DFT results

According to GGA-PBEsol, ZrNbN$_{2}$ [P-6m2] (biaxially strained by -0.5% in the (0001) plane) has a strain perpendicular to the (0001) plane of 0.265 %.

According to WC, ordered Mg$_{0.5}$Cd$_{0.5}$Ga$_{2}$O$_{4}$ [F-43m] (biaxially strained by +2% in the (001) plane) has a calculated bandgap of 1.90 eV.

At the GGA-PBE level, ordered CaCd$_{0.5}$Zn$_{0.5}$O$_{2}$ [P4/mmm] shows a density of 5.090 g/cm3, a mean nearest-neighbor separation of 2.352 Å, a lattice parameter a of 4.725 Å, a c-axis lattice parameter of 4.704 Å and an average nearest-neighbor distance at the 6-coordinate Ca site of 2.359 Å.

According to GGA-PBEsol, TiNbSi$_{4}$ [F222] (+1.5% axial strain in the [001] direction) has a mean density of states in a window of roughly ±0.2 eV centred on E$_{F}$ of 0.270 states/eV per atom and a uniaxial stress (+ tensile, − compressive) of 5.883 GPa.

According to GGA-PBEsol, FeCoB$_{2}$ [P2$_{1}$/m] (biaxially strained by -3% in the (100) plane) has a cell volume per atom of 7.4 A^3/atom.

According to LDA, TiO2 [P6422] has a cell volume per atom of 19.1 A^3/atom. Measurements on TiO2 (P42/mnm) find a volume of 10.38 Å³/atom (diffraction).

According to GGA-PBE, YScAl$_{4}$N$_{6}$ [Cm] (biaxially strained by +0.75% in the (001) plane) has a cell volume per atom of 10.3 A^3/atom.

According to GGA-PBEsol, Hf3SiNb2N6 [P-3m1] (+1.5% uniaxial strain along [11-20], other dimensions held) has a mean density of states in a window of roughly ±0.4 eV centred on E$_{F}$ of 0.338 states/eV per atom, a strain energy per atom of 2.833 meV/atom and a uniaxial stress (+ tensile, − compressive) of 5.678 GPa.

According to PET-MAD-S 1.6 (machine-learned potential), MgAg$_{2}$GeTe$_{4}$ [I-4] has a stiffness matrix element C44 of 18.31 GPa.

According to HSE06@PBE, ordered Sr$_{0.5}$Ca$_{0.5}$Br$_{2}$ [P4/nmm] has a calculated bandgap of 4.18 eV.

According to GGA-PBEsol, CuAl$_{7}$ [C2/m] (biaxially strained by -3.6% in the (001) plane) has a calculated bandgap of 0.00 eV.

According to GGA-PBE, a sheet of WSe2 has a directionally averaged hole effective mass (harmonic mean) of 0.432 m_0 and an average in-plane Young's modulus of the sheet of 115.0 N/m.

At the r²SCAN level, AgCo$_{2}$Sn [Pmm2] shows a mean density of states in a window of roughly ±0.2 eV centred on E$_{F}$ of 0.638 states/eV per atom, a spin polarization around the Fermi energy of -54.88 % and a largest local spin magnetic moment μ$_{spin}$ of 1.939 μB.

According to GGA-PBE, Sr$_{4}$PdO$_{6}$ [R-3c] (lattice parameters set to Ca$_{4}$PdO$_{6}$ values) (remark: without LO-TO splitting) has a top zone-centre optical mode of 593 cm-1.

According to revPBE, olivine LiFePO$_{4}$ (biaxially strained by +1.6% in the (100) plane) (remark: not the ground state) has a largest local spin magnetic moment μ$_{spin}$ of 3.657 μB. Experiment gives unstrained LiFePO4 (olivine, Pnma) an ordered moment of 3.8 μB (for Fe, neutron diffraction).

According to GGA-PBEsol, K$_{4}$CuAgP$_{2}$ [C2/m] (biaxially strained by +0.5% in the (100) plane) has a lattice parameter a of 7.464 Å, a b-axis lattice constant of 9.806 Å, a c-axis lattice parameter of 5.794 Å, a density of 3.053 g/cm3, a mean nearest-neighbor separation of 2.802 Å and a distance from potassium to the closest atom in its first coordination shell of 3.323 Å.

According to GGA-PBE, ordered Zr$_{0.5}$Ti$_{0.5}$Ge [Pmmn] (under 9 GPa) has a calculated bandgap of 0.00 eV.

According to HSE06@PBE, BaSr$_{2}$O$_{3}$ [P-3m1] (-3% axial strain in the [0001] direction) has a calculated bandgap of 4.28 eV.

According to r2SCAN+D3(BJ), double perovskite Rb$_{2}$AgSbCl$_{6}$ (biaxially strained by +2.4% in the (111) plane) has a directionally averaged hole effective mass (harmonic mean) of 0.401 m_0.

According to LDA, a sheet of HgGeSe2 (remark: doubtful: the gap is so narrow that the bands may be crossed or inverted) has a calculated bandgap of 0.06 eV.

According to MACE-MPA-0 (machine-learned potential), W$_{4}$Nb$_{3}$ [C2/m] has a ΔH$_{f}$ of -0.06 eV atom⁻¹.

According to GGA-PBE, MgSn$_{5}$O$_{6}$ [P3m1] (lattice parameters set to MgZn$_{5}$O$_{6}$ values) has a mean density of states in a window of roughly ±0.4 eV centred on E$_{F}$ of 0.275 states/eV per atom.

At the MACE-MPA-0+D3(BJ) (machine-learned potential) level, GaAlSeS [P3m1] shows a compression modulus of 33 GPa.

At the GGA-PBE level, YScSi$_{2}$O$_{7}$ [C2] (remark: doubtful: it includes the strain energy of another functional's geometry) shows a ΔH$_{f}$ of -3.15 eV atom⁻¹.

At the r²SCAN level, Ca$_{2}$AsF [P-3m1] shows a directionally averaged hole effective mass (harmonic mean) of 0.352 m_0.

According to WC, ordered Hf$_{0.5}$Ti$_{0.5}$O$_{2}$ [P2$_{1}$/c] (+4.5% shear, axes [001] and [010]) has a m$_{e}$* of 0.97 m_0.

According to GGA-PBEsol, a sheet of MoW3Se8 has a CBM depth below vacuum of 3.62 eV.

At the PBE+U level, Mg$_{2}$MnAlO$_{5}$ [Ima2] shows a lattice parameter a of 14.26 Å, a b-axis lattice constant of 5.137 Å and a c-axis lattice parameter of 5.185 Å.

According to GGA-PBE, ordered Rb$_{0.5}$K$_{0.5}$Cl [P4/mmm] (+1.5% strain along [100], no Poisson relaxation) has a frequency of the lowest Γ-point optical mode (negative values denote imaginary frequencies) of 49.31 cm-1, an ε$_{∞}$ (isotropic average) of 2.263 and an orientationally averaged refractive index in the long-wavelength limit of 1.504.

At the PBE+D3(BJ) level, In$_{3}$NPAs [P3m1] shows a mean density of states in a window of roughly ±0.2 eV centred on E$_{F}$ of 0.121 states/eV per atom.

According to GGA-PBE, V2Sn2S7Se [Cm] (spins ferromagnetic) has a mean density of states in a window of roughly ±0.4 eV centred on E$_{F}$ of 0.489 states/eV per atom, a spin polarization around the Fermi energy of 44.14 % and a largest local spin magnetic moment μ$_{spin}$ of 0.988 μB.

At the PET-OMat-S (machine-learned potential) level, Si$_{3}$As$_{4}$ [P6$_{3}$/m] shows a G$_{VRH}$ of 17.52 GPa, an aggregate Young's modulus Y (VRH) of 46.96 GPa, a stiffness matrix element C11 of 68.67 GPa, a stiffness matrix element C12 of 42.47 GPa, a stiffness matrix element C13 of 36.55 GPa and a stiffness matrix element C33 of 72.61 GPa.